Simulation summary

At the r2SCAN level, Rb2TiClBr5 in I4mm shows a calculated energy band gap of 1.7 eV.

According to WC, BiSbOS₂ in Cmc2₁, orthorhombic (remark: doubtful: it includes the strain energy of another functional's geometry) has an E_f of -0.6 eV atom⁻¹.

At the r2SCAN level, Ti₃Nb₃CN₅ in P3m1, trigonal (at the lattice parameters of Ti₃Cr₃CN₅) shows a mean nearest-neighbour distance of 2.099 Å and an average distance from the Nb site to its 6 nearest neighbors of 2.143 Å.

According to PBEsol, ordered AlP₀.₈₇₅As₀.₁₂₅ in Fmm2, orthorhombic has a volume per atom of 21 Å³/atom.

According to HSE06, SrAu₃Al₂ in P6/mmm, hexagonal has a lowest zone-centre optic mode frequency (negative when imaginary) of 46.41 cm^-1.

At the r2SCAN level, AuHgS in Cmcm, orthorhombic shows a density of states within about 0.2 eV of the Fermi energy of 0.522 states/eV per atom.

At the LDA level, Y3IrCuNiAl3 in P-62c (remark: doubtful: it includes the strain energy of another functional's geometry) shows an energy relative to the P6̄ ordering of 3.899 meV atom⁻¹.

According to LDA, AgSnBi in P4̄3m, cubic has a density of states within about 0.4 eV of the Fermi energy of 0.526 states/eV per atom.

At the PET-OMat-S (machine-learned potential) level, V2PdNi3 in P4/mmm shows an E_f of -0.1 eV atom⁻¹.

At the PBEsol+DMFT level, Ti₂TaC in P6₃/mmc, hexagonal shows a maximum long-time d-shell magnetic moment in the paramagnetic phase of 0.071 μB, a maximum equal-time d-shell moment of 1.547 μB and a QP mass enhancement of 1.073.

At the WC level, PtAgCu2 in P2/m shows a density of states within about 0.2 eV of the Fermi energy of 0.347 states/eV per atom and an average band velocity magnitude at EF of 7.194 10⁵ m/s.

At the HSE06 level, MnFeCo₃Ni₂Pd in P1̄, triclinic shows a net magnetization of 1.9 μ_B/atom.

At the vdW-DF3-opt2 level, BaCuSO in Pmmm, orthorhombic shows a density of states within about 0.2 eV of the Fermi energy of 0.430 states/eV per atom and an average band velocity magnitude at EF of 4.197 10⁵ m/s.

At the PET-OMat-S (machine-learned potential) level, CrMnAl₂ in P4/mmm, tetragonal shows a single-crystal elastic constant C44 of 117.7 GPa, a Poisson's ratio from the Hill-averaged bulk and shear moduli of 0.214, an isotropic aggregate VP of 6.666 km/s, a speed of sound (shear waves, polycrystal) of 4.022 km/s and an elastic-constant Debye temperature TD of 555.6 K.

At the HSE06 level, β-SrSi₂ shows a volume per atom of 23 Å³/atom. In the lab, it shows a volume of 22.63 Å³/atom (diffraction).

At the PET-OMat-S (machine-learned potential) level, Mn8Sn in I4/mmm shows a VRH shear modulus G of 78.07 GPa, a Hill-averaged Young's modulus of 207.0 GPa, a single-crystal elastic constant C11 of 309.2 GPa, a single-crystal elastic constant C12 of 116.6 GPa, a single-crystal elastic constant C13 of 169.1 GPa and a single-crystal elastic constant C33 of 252.5 GPa.

According to MS2, Ga₂BP₂As in I4̄m2, tetragonal has a calculated energy band gap of 0.9 eV.

At the PBEsol level, TiMo₄Ge₃ in I4/mmm, tetragonal (at the lattice parameters of TiRu₄Ge₃) shows a single-crystal elastic constant C33 of 334.7 GPa, a single-crystal elastic constant C44 of 142.6 GPa, a Poisson's ratio from the Hill-averaged bulk and shear moduli of 0.386, an isotropic aggregate VP of 6.337 km/s, a speed of sound (shear waves, polycrystal) of 2.728 km/s and an elastic-constant Debye temperature TD of 385.0 K.

According to MACE-MPA-0 (machine-learned potential), Ta₅Nb in P3̄m1, trigonal (remark: without LO-TO splitting) has a highest optical phonon frequency at Γ of 169 cm^-1.

At the MVS level, Hf₈Ta in I4/mmm, tetragonal shows a calculated energy band gap of 0.0 eV.

According to PBEsol, Cs₂PtF₅ in P4/mmm, tetragonal (at the lattice parameters of Fr₂PtF₅) has a calculated energy band gap of 0.0 eV.

According to r2SCAN, Cs2AgCuBr6 in I4/mmm (+1% biaxial strain in the (001) plane) has an elastic strain energy of 0.844 meV atom⁻¹ and a mean in-plane stress (negative in compression) of 0.446 GPa.

At the HSE06 level, K₂SF₂Cl₄ in I4/mmm, tetragonal shows a calculated direct gap Eg,dir of 3.135 eV and a hole eff. mass (directional harmonic avg.) of 1.606 m0.

According to CHGNet 0.3.0 (machine-learned potential), FeSi in P2₁/c, monoclinic (under uniaxial strain of +1.6% in the [100] direction) has a volume per atom of 11 Å³/atom.